PBE+D3 run on trigonal In3P2As (P3m1), +2% biaxial strain parallel to (0001) finished: E_strain = 8.097 meV atom⁻¹, direction-averaged in-plane stress σip (positive for tension) = 2.345 GPa
GLLB-SC run on tetragonal CdTeMoO6 (P-421m) finished: electron effective mass = 1.84 m₀
DFT-PBEsol run on rock-salt TiN (Fm-3m), +2% uniaxial strain along [001], other dimensions held finished: average distance from each atom to its closest neighbor = 2.103 Å, smallest first-neighbour distance of titanium = 2.103 Å, distance from titanium to the furthest atom in its first coordination sphere = 2.145 Å
PW91 run on GdNaInHg (P4/nmm) finished: maximum local spin moment = 6.953 Bohr magnetons
AM05 run on cubic LiPt (Pm-3m) finished: single-crystal elastic constant C44 = 76.70 GPa, νH = 0.303, polycrystalline longitudinal elastic wave velocity vl = 3.800 km s⁻¹, transverse sound velocity vt of the polycrystalline aggregate = 2.019 km s⁻¹, Debye temperature from elastic wave velocities = 291.4 K
DFT-PBEsol run on orthorhombic Ta2O5 (Cmmm), +0.5% biaxial strain parallel to (001) (remark: without LO-TO splitting) finished: top zone-centre optical mode = 833 cm⁻¹
DFT-PBE run on trigonal GaAl7N8 (P3m1), P = 4.5 GPa finished: atomic volume = 11 Å3/atom
DFT-PBE run on In2GaAlO6 (R3) finished: hole eff. mass (directional harmonic avg.) = 1.766 m₀, modulus of rigidity (Hill average) = 79.18 GPa, isotropic Young's modulus in the Voigt–Reuss–Hill (VRH) scheme = 204.3 GPa, single-crystal elastic constant C11 = 320.2 GPa, single-crystal elastic constant C12 = 142.1 GPa
DFT-PBEsol run on orthorhombic TiSO5 (Pnma) finished: a-axis lattice constant = 11.11 Å, cell parameter along the b axis = 5.255 Å, lattice constant c = 6.588 Å, crystallographic density Dx = 2.762 g/cc, average distance from each atom to its closest neighbor = 1.561 Å, smallest first-neighbour distance of oxygen = 1.463 Å [experimental value: a = 10.953, b = 5.152, c = 6.426 Å (298 K, diffraction, on the paper's own axes); TiSO5 (phase not stated): density = 2.96 g/cm³]
EAM (force field) run on WMo2 (C2/m), -1% biaxial strain in the (001) plane finished: E_strain = 5.045 meV atom⁻¹, direction-averaged in-plane stress σip (positive for tension) = -5.201 GPa
DFT (LDA) run on tetragonal Pb3S2Te (I4/mmm), uniaxial strain ε = -1.5% along [001] finished: a-axis lattice constant = 4.286 Å, lattice constant c = 17.75 Å, crystallographic density Dx = 8.284 g/cc, average distance from each atom to its closest neighbor = 2.884 Å, smallest first-neighbour distance of lead = 2.835 Å, distance from lead to the furthest atom in its first coordination sphere = 3.104 Å
DFT-r2SCAN run on tetragonal Sc5In2N7 (I4/mmm), under biaxial strain of +2% in the (110) plane, other dimensions fixed (remark: doubtful) finished: hole eff. mass (directional harmonic avg.) = 0.400 m₀